First-principles data

At the PW91 level, HfGeSi2O8 in I-4m2 (remark: doubtful: it includes the strain energy of another functional's geometry) shows an energy of formation of -2.44 eV per atom.

Experimentally, HfSiO4 (amorphous) at ambient pressure has a band gap of 6.0 eV. According to HSE06@PBE, hafnium orthosilicate in P$\bar{3}$m1 (pressurized to 2 GPa) has a calculated band gap of 5.39 eV.

At the PET-OMat-S (machine-learned potential) level, Nb$_3$TiC$_2$N$_2$ in R3m shows an energy of formation of -0.92 eV per atom.

At the PBEsol+U level, ordered Sn$_{0.75}$Ge$_{0.25}$O$_2$ in P2 shows a mean electron mass of 0.16 electron masses.

At the PET-OMat-S (machine-learned potential) level, cobalt blue (CoAl$_2$O$_4$) (uniaxial strain ε = -3.6% along [110]) shows an energy relative to the unstrained cell of 9.972 meV/atom and a uniaxial stress, positive in tension of -9.613 GPa.

In the lab, unstrained ZnSe (F-43m) shows a band gap of 2.7 eV (bulk). At the GW (G₀W₀@PBE) level, zincblende zinc(II) selenide in F$\bar{4}$3m (ε$_{biax}$ = +2% in the (001) plane, all other strains zero) shows a calculated smallest direct gap of 2.112 eV.

According to DFT-r2SCAN, ordered Sn$_{0.5}$Si$_2$Ge$_{1.5}$C in Cm (under biaxial strain of -1% in the (001) plane) has a lattice constant a of 12.10 Å, a lattice constant b of 3.623 Å, a lattice constant c of 9.004 Å, a density of 4.546 g/cm³, a mean distance to the nearest neighbour of 2.074 Å and a shortest distance from Si to its first shell of neighbours of 1.882 Å.

According to DFT-PBEsol, AlRuLa$_2$O$_6$ in I4/m (under biaxial strain of -0.5% in the (001) plane) has a volume of 11.4 Å³ per atom.

According to DFT-r2SCAN, AlB2-type scandium diboride has a lowest optical phonon at the zone centre (negative if imaginary) of 418.5 cm⁻¹.

At the DFT-PBEsol level, TiNiSb in F-43m shows a calculated band gap of 0.00 eV.

According to PET-OMat-S (machine-learned potential), Co$_7$Rh in C2/m has an energy of formation of 0.04 eV per atom.

According to DFT-PBEsol, B$_6$N$_5$P in R3 (under biaxial strain of -1.2% in the (0001) plane) has a mean electron mass of 0.40 electron masses.

At the DFT-PBEsol level, CoRhAs in Pnma (uniaxial strain ε = +2.4% along [010]) shows a density of states within about 0.4 eV of the Fermi level of 0.858 states/eV per atom, a spin polarisation near the Fermi level of -19.68 % and a largest spin moment on one atom of 0.326 μB.

At the Stillinger-Weber (force field) level, cadmium sulphide in P6$_3$mc (under biaxial strain of +1% in the (10$\bar{1}$0) plane) shows an energy relative to the unstrained cell of 2.040 meV/atom and a mean in-plane stress, positive in tension of 1.285 GPa.

According to DFT-r2SCAN, a sheet of MoReSe4 (on the lattice of MoReS4) has a density of states within about 0.2 eV of the Fermi level of 0.361 states/eV per atom.

According to DFT (LDA), Pb5Zr3Ti2O15 in R3m (+2.4% biaxial strain in the (0001) plane, other dimensions held) has a mean electron mass of 0.82 electron masses.

According to DFT-PBEsol, AlGa$_5$N$_6$ in R3 (under biaxial strain of -1.6% in the (0001) plane) has a hole mass (harmonic mean over directions) of 0.520 m_e, an energy relative to the unstrained cell of 8.220 meV/atom and a mean in-plane stress, positive in tension of -7.362 GPa.

As measured, LiBr (Fm-3m) has a bulk modulus of 23.8 GPa (rocksalt, 293 K). According to DFT-r2SCAN, B1 lithium bromide has a bulk modulus of 26 GPa.

At the PET-OMat-S (machine-learned potential) level, Al$_3$PAs$_2$ in Cc shows a bulk modulus of 72 GPa.

At the DFT-PBE level, Al$_2$Y$_3$InN$_6$ in P3m1 shows a hole mass (harmonic mean over directions) of 0.808 m_e.

According to DFT-PBEsol, In$_2$Sc$_4$YN$_7$ in R3m (under biaxial strain of -3% in the (11$\bar{2}$0) plane) (remark: doubtful) has a mean electron mass of 0.45 electron masses.

According to DFT-r2SCAN, ReW$_7$ in P$\bar{4}$m2 has a volume of 16.0 Å³ per atom.

At the GFN1-xTB (tight binding) level, ordered Ge$_{0.25}$Si$_{0.75}$ in R3m (under biaxial strain of -1.5% in the (0001) plane) shows a lowest optical phonon at the zone centre (negative if imaginary) of 78.25 cm⁻¹.

When MoSSe (Janus 2H-type monolayer, P3m1) is measured, the highest zone-centre phonon is 441 cm⁻¹ (monolayer, 298 K, Raman). At the rVV10 level, MoSSe in P3m1 (remark: without LO-TO splitting) shows a top optical phonon of 359 cm⁻¹.

According to SevenNet-l3i5 (machine-learned potential), HfSiC$_2$ in P3m1 has a bulk modulus of 166 GPa.

According to DFT (LDA), MnMg$_3$ in Pm$\bar{3}$m has a volume of 18.0 Å³ per atom.

At the DFT-PBE level, Ni$_3$RuGe$_2$Si$_2$ in Pm shows a volume of 13.4 Å³ per atom.

At the DFT-PBE level, AlInO$_3$ in R32 (ε$_{biax}$ = -2.25% in the (11$\bar{2}$0) plane, all other strains zero) shows an energy relative to the unstrained cell of 15.87 meV/atom and a mean in-plane stress, positive in tension of -10.46 GPa.

According to DFT-PBEsol, β-silicon nitride (strained +3% in shear between [11$\bar{2}$0] and [1$\bar{1}$00]) has a mean distance to the nearest neighbour of 1.736 Å, a shortest distance from Si to its first shell of neighbours of 1.730 Å and a longest distance from Si to its first shell of neighbours of 1.748 Å.

According to DFT-PBEsol, Ti$_5$C$_2$N$_3$ in C2/m (under biaxial strain of +1% in the (001) plane) has a density of states within about 0.2 eV of the Fermi level of 0.344 states/eV per atom, an energy relative to the unstrained cell of 3.349 meV/atom and a mean in-plane stress, positive in tension of 6.271 GPa.

According to DFT-PBE, ordered Mg$_{0.25}$Cd$_{0.25}$Zn$_{0.5}$S in P3m1 (uniaxial strain ε = -1% along [0001]) has a lattice constant a of 3.985 Å, a lattice constant c of 12.93 Å, a density of 3.695 g/cm³, a mean distance to the nearest neighbour of 2.393 Å, a shortest distance from Mg to its first shell of neighbours of 2.439 Å and a longest distance from Mg to its first shell of neighbours of 2.457 Å.

At the DFT-r2SCAN level, selenium in Pbam (pressurized to 1 GPa) shows a density of states within about 0.2 eV of the Fermi level of 0.449 states/eV per atom and a mean Fermi velocity of 9.355 10⁵ m/s.